First-principles data

r²SCAN gives aragonite-type SrCO<sub>3</sub> a volume of 12.9 Å³ per atom. Experimentally, it has a volume of 12.84 Å³/atom (diffraction). HSE06 predicts that CO<sub>2</sub>-V has a net magnetic moment of 0.00 μB per atom. r²SCAN predicts that KP<sub>3</sub>O<sub>8</sub> [P-3] has a density of 2.91 g/cm³, an energy above competing phases of 4 meV/atom and a cohesive energy of 5.04 eV/atom. GGA-PBE predicts that CoRh<sub>2</sub>Te<sub>4</sub> [Fd-3m] has a largest atomic moment of 0.59 μB, a magnetisation of 0.05 T, a size of the spin polarisation at Fermi level of 49 % and a lead of parallel spins over the best other order of 4 meV per magnetic atom.